DFT results

Mo2Re3O2N8H5 (space group P3m1) | r2SCAN+rVV10 | volume: 9.1 A^3/atom
Ta3Au4 (space group I4/mmm) | PBEsol | volume: 17.2 A^3/atom
Lu₆MgPt₇ (space group R-3), (3-2-12) surface plane | r²SCAN | work function: 3.60 eV
Al₁₃SbP₁₀S₃ (space group P3) | r2SCAN+rVV10 | formation energy from the elements: -0.76 eV/atom
Zn₂AsBr (space group I-42d) | G0W0@r2SCAN (with r2SCAN's spin-orbit coupling added) | theoretical smallest direct gap from G0W0 with spin-orbit coupling: 2.45 eV | theoretical ΔEg (direct minus fundamental, SOC-corrected G0W0): 0.02 eV
Sr₄GeSi₃O₈(OH)₈ (space group C2) | r²SCAN | density ρ: 3.63 g/cm³ | formation energy ΔEcp relative to the most competing phases: 6 meV/atom | cohesive energy per atom: 5.09 eV/atom
CuInTe2 (space group Pmc21), (010) surface | r2SCAN+rVV10 | surface energy: 0.29 J/m²
LaBi₂O₄I (space group P4/mmm) | r²SCAN | volume: 19.7 A^3/atom [experimental value: volume 19.32 Å³/atom (diffraction)]
Ca₁₃Bi₃Se₄I₉ (space group R3), Ca-site Na (Na_{Ca}) | r2SCAN, against HSE06's band edges | acceptor ionization energy: 0.68 eV | distance of the deepest charge transition level from the closer band edge: 0.68 eV | acceptor-related photoluminescence band maximum ħω_max: 0.84 eV | classical capture barrier: 0.36 eV
In₂GaAlAs₄ (space group R3m) | r2SCAN+rVV10 | formation energy from the elements: -0.41 eV/atom
ordered InTe₀.₂₅Se₀.₇₅ (space group R3m) | r2SCAN+rVV10 | formation energy from the elements: -0.59 eV/atom
RbKTa₂Te₂O₁₂ (space group C222₁), (112) surface plane | r²SCAN (remark: perhaps lowered by a distortion) | surface energy: 1.17 J/m²
NaAlS₂ (space group I-42d) | a fit to the RPA's screening (on r2SCAN's bands) | range-separation parameter: 1.18 Å⁻¹
YCu₃S₃ (space group Pnma) | r²SCAN | formation energy from the elements: -0.95 eV/atom
Li₃Cd₂SbO₆ (space group Fddd) | r²SCAN | volume: 10.9 A^3/atom
TaW3N6 (space group Pmn21), (010) surface | r²SCAN | surface energy: 1.45 J/m²
Li₁₀Mg(PO₄)₄ (space group Pm) | HSE06 | theoretical band gap: 6.82 eV
Be₂SnSiAs₄ (space group I-4) | r²SCAN | volume: 20.6 A^3/atom
CuHg₂AlTe₄ (space group Pmn2₁) | HSE06 | hole Fermi surface complexity factor (HSE06): 0.9 | hole mass mh along the lowest-mass direction with the HSE06 hybrid functional: 0.24 m0 | largest principal hole effective mass (HSE06): 0.87 m0 | minimum vertical separation between the two highest valence bands near the VBM (HSE06): 0.04 eV | assured hole Fermi surface complexity factor (HSE06): 0.9 | assured HSE06 hole DOS effective mass: 0.37 m0
Li₄GaAl₃O₈ (space group C2) | r²SCAN | formation energy from the elements: -2.77 eV/atom
ZnBe₃Te₄ (space group P6₃mc) | r²SCAN | density ρ: 5.20 g/cm³ | formation energy ΔEcp relative to the most competing phases: 17 meV/atom | cohesive energy per atom: 3.22 eV/atom
CaHg₁₀TcTe₄S₈ (space group P1) | HSE06 | theoretical band gap: 0.49 eV
Bi2O3 (space group R-3c) | r²SCAN | net magnetization: 0.00 μB/atom
niobium trichloride (space group Amm2) | r2SCAN+rVV10 | density ρ: 3.31 g/cm³ | formation energy ΔEcp relative to the most competing phases: 109 meV/atom | cohesive energy per atom: 4.21 eV/atom [experimental value: NbCl3 (phase not stated): density 3.61 g/cm³ (293 K)]
NaLi₂BO₃ (space group P2₁/m), vacant O site (Va_{O}) | r2SCAN, against HSE06's band edges | defect donor level below the conduction band edge: 2.90 eV | distance of the deepest charge transition level from the closer band edge: 2.90 eV
LiAc₂NbO₆ (space group P2₁/c) | r²SCAN | volume: 13.4 A^3/atom
Tl₂Mg₁₂Zn₁₂Te₁₃Se₁₃ (space group P1) | HSEsol | volume: 27.7 A^3/atom
beryllium tungstate (space group F-43m) | r²SCAN | net magnetization: 0.00 μB/atom
Sc₆Nb₂₁C₂₆ (space group Fm-3m) | LDA | volume: 11.2 A^3/atom
Mg₃Si₂O₅(OH)₄ (space group P31m) | r2SCAN+U, scaled to measurement | Mn²⁺ emission energy (r2SCAN+U): 1.62 eV
Ti₁₂CuB₆C₆ (space group P-1), without spin polarization | r²SCAN | volume: 10.8 A^3/atom
CsGd₂AlTa₂O₁₀ (space group P2₁/c) | r2SCAN+rVV10 | bulk modulus B: 101 GPa